First-principles data

According to DSH, bismuth oxysulphide (space group Pnnm) has a computed bandgap of 1.53 eV.
At the DFT-r2SCAN level, Ga$_{4}$SrBaO$_{8}$ (space group P-31m) shows an enthalpy of formation of -2.45 eV per atom.
At the DFT-PBEsol level, IrCdAgH$_{6}$ (space group F-43m) shows a B$_{0}$ of 84 GPa.
According to DFT-r2SCAN, AgCu$_{3}$Cl$_{4}$ (space group I-42m) (+0.8% biaxial strain in the (001) plane) (remark: without LO-TO splitting) has an ω$_{max}$(Γ) of 243 cm⁻¹.
At the DFT-r2SCAN level, delafossite CoPtO$_{2}$ (+2.25% shear strain between [0001] and [11-20]) shows a density of states N(E) averaged over approximately E$_{F}$ ± 0.2 eV of 0.119 states/eV per atom, an orientationally averaged unscreened plasma frequency of 4.813 eV, a ρ × λ (directional average) of 22.32 10⁻¹⁶ Ω m², an E$_{strained}$ − E$_{unstrained}$ of 1.391 meV/atom and a shearing stress (τ) of 1.938 GPa.
At the DFT-PBEsol level, AuIn2 (space group Fm-3m) (-0.75% uniaxial strain along [110]) shows a density of states N(E) averaged over approximately E$_{F}$ ± 0.2 eV of 0.344 states/eV per atom, a mean Fermi speed of 11.54 10⁵ m/s, an E$_{strained}$ − E$_{unstrained}$ of 0.101 meV/atom and an axial stress under uniaxial loading (tensile positive) of -0.334 GPa.
According to r²SCAN+D3(BJ), BiAgOSe (space group P4/nmm) has a lowest optical phonon frequency at Γ (imaginary shown as negative) of 35.03 cm⁻¹.
According to r²SCAN+D3(BJ), Ge$_{2}$AsPSe$_{2}$ (space group P-1) has a hole conductivity effective mass (directional harmonic mean) of 0.530 m0, a maximum zone-centre vibrational frequency of the computational cell of 351.1 cm⁻¹ and an excess enthalpy over a mechanical mixture of C2/m GeAsSe and C2/m GePSe of 3.861 meV/atom.
At the vdW-DF3-opt1 level, Sc$_{5}$SbBi$_{4}$ (space group Immm) shows an enthalpy of formation of -0.81 eV per atom.
According to DFT-r2SCAN, MgPtZn (space group Amm2) has a density of states N(E) averaged over approximately E$_{F}$ ± 0.2 eV of 0.258 states/eV per atom, an orientationally averaged unscreened plasma frequency of 6.136 eV and a ρ × λ (directional average) of 12.94 10⁻¹⁶ Ω m².
According to PET-OMAD-S (machine-learned potential), RhNb$_{3}$ (space group Fm-3m) (remark: without LO-TO splitting) has an ω$_{max}$(Γ) of 217 cm⁻¹.
According to BLYP, Pd$_{2}$Mn (space group C2/m) (remark: not the ground state; doubtful: it includes the strain energy of another functional's geometry) has an enthalpy of formation of -0.22 eV per atom.
At the HISS level, Ga$_{3}$BP$_{4}$ (space group R3m) shows a computed smallest valence-to-conduction band gap at the same k-point of 1.956 eV.
At the DFT-HSE06 level, HfBi$_{2}$CdO$_{6}$ (space group R3) shows a cell volume per atom of 14.8 Å3/atom.
At the SevenNet-0 (machine-learned potential) level, GaCo$_{4}$Ti (space group F-43m) (remark: without LO-TO splitting) shows an ω$_{max}$(Γ) of 395 cm⁻¹.
At the DFT-PBEsol level, CdZnCa$_{2}$Ba$_{2}$S$_{6}$ (space group Amm2) shows a static ε$_{r}$ of 13.4.
At the DFT-r2SCAN level, SrLaZn2Si2 (space group C2/m) shows a density of states N(E) averaged over approximately E$_{F}$ ± 0.4 eV of 0.353 states/eV per atom and a maximum zone-centre vibrational frequency of the computational cell of 316.2 cm⁻¹.
According to DFT-HSE06, Si2CGe (space group P63mc) has a density of states N(E) averaged over approximately E$_{F}$ ± 0.2 eV of 0.114 states/eV per atom.
According to DFT-PBEsol, In$_{3}$Cu$_{2}$Sc (space group P6/mmm) has a B$_{0}$ of 83 GPa.
At the B1WC level, SnCd$_{2}$Te$_{2}$Se$_{2}$ (space group P2) (at 6 GPa) shows a cell volume per atom of 27.1 Å3/atom.
At the DFT-PBEsol level, K3RbGe2As4 (space group Cm) shows a hole conductivity effective mass (directional harmonic mean) of 0.909 m0, an arithmetic mean of the Voigt and Reuss shear moduli of 9.38 GPa, a Hill-averaged Young's modulus of 24.52 GPa, a maximum zone-centre vibrational frequency of the computational cell of 269.2 cm⁻¹, an excess enthalpy over a mechanical mixture of Ibam Rb$_{2}$GeAs$_{2}$ and Ibam K$_{2}$GeAs$_{2}$ of 2.140 meV/atom and an isotropic Poisson ratio (VRH) of 0.307.
According to rev-vdW-DF2, Nb$_{2}$Se (space group P4/nmm) has a cell volume per atom of 19.1 Å3/atom. In experiments on Nb2Se (C2/m), the volume is 18.51 Å³/atom (diffraction).
At the ωB97X level, ZnHgBeS$_{3}$ (space group Imm2) (+1.5% biaxial strain in the (100) plane, other dimensions held) shows a computed bandgap of 6.99 eV.
At the DFT-HSE06 level, CuCd2GaSe4 (space group I-4) (-2.4% biaxial strain in the (110) plane) shows a computed smallest valence-to-conduction band gap at the same k-point of 1.207 eV, an E$_{strained}$ − E$_{unstrained}$ of 8.888 meV/atom and an average in-plane normal stress (+ tensile, − compressive) of -2.353 GPa.